Simulation summary

- TeP2O6F2 [P-3], biaxially strained by +1% in the (0001) plane: r²SCAN+rVV10 calculated direct band gap 4.197 eV
- CsRbLi2Br4 [Imm2]: DD-PBE0 calculated direct band gap 6.946 eV
- InB3N4 [Amm2], +1.5% (010) biaxial strain, out-of-plane dimension fixed: B1WC calculated direct band gap 1.984 eV
- BaSc2S4O12 [P-1], using the BaSc2Se4O12 cell parameters: HSEsol calculated direct band gap 5.082 eV
- CaMgSn2O6 [Pmn21]: HSE06 calculated direct band gap 4.015 eV
- germanium selenide (GeSe) [P63mc]: HSEsol calculated direct band gap 1.629 eV [lab value: GeSe (Pnma): smallest direct gap = 1.15 eV (single crystal, room-temperature absorption)]
- Ca2Pb3O8 [C2/m]: HSE06 calculated direct band gap 2.729 eV
- RbKZnTe [F-43m]: HSE06 calculated direct band gap 2.280 eV
- Ag2Bi2O2SSe [P4mm]: revM11 calculated direct band gap 6.043 eV
- LiYbSe2 [R-3m], using the LiYbS2 cell parameters: HSEsol (remark: 4f levels left out) calculated direct band gap 3.365 eV, hole effective mass mh* harmonically averaged over directions 0.432 mₑ
- bismuth telluride (Bi2Te3) [Fdd2], biaxially strained by +2% in the (100) plane: MVS calculated direct band gap 1.047 eV [lab value: unstrained Bi2Te3 (R-3m): smallest direct gap = 0.18 eV]
- SnMg2F6 [P-62m]: LDA calculated direct band gap 3.944 eV
- Na2SiSe3 [Cmc21], biaxially strained by +1% in the (001) plane: HSE06 calculated direct band gap 3.382 eV, hole effective mass mh* harmonically averaged over directions 1.002 mₑ, strain energy 0.582 meV/atom, average in-plane stress (σxx + σyy)/2 (tensile > 0) 0.526 GPa
- AuTaBr6 [R-3]: PBE0 calculated direct band gap 2.419 eV
- C5H6N2O5 [P-1]: GW (G₀W₀@r²SCAN) calculated direct band gap 5.350 eV
- bismuth diselenide (BiSe2) [C2/m], biaxially strained by +0.75% in the (001) plane: HSE06+D3(BJ) calculated direct band gap 1.301 eV
- LiBSe2 [I-42d]: LDA calculated direct band gap 1.690 eV
- carbon dioxide (CO2) [Pbcn]: r2SCAN calculated direct band gap 7.242 eV
- Cs2KRbMg2Cd2Sb4 [Fmm2], +2.4% uniaxial strain along [100], other dimensions held: HSE06 calculated direct band gap 0.788 eV, hole effective mass mh* harmonically averaged over directions 0.395 mₑ, strain energy 2.972 meV/atom, tension-positive uniaxial stress 1.084 GPa
- C8H4N2S2 [P21/c], at 4 GPa: SG4 calculated direct band gap 2.652 eV
- BaBi2Ga2O7 [R32], on the lattice of BaBi2Al2O7: LAK calculated direct band gap 3.808 eV
- Ca2Ti2S3O3 [Fmm2]: GW (G₀W₀@r²SCAN) calculated direct band gap 1.837 eV
- Pb4SnS5 [R-3m], +2.25% shear strain between [11-20] and [1-100]: HSE06 calculated direct band gap 0.602 eV
- MgPb3Se2Te2 [Cmmm]: CAM-B3LYP calculated direct band gap 2.981 eV, median optical transition energy 5.437 eV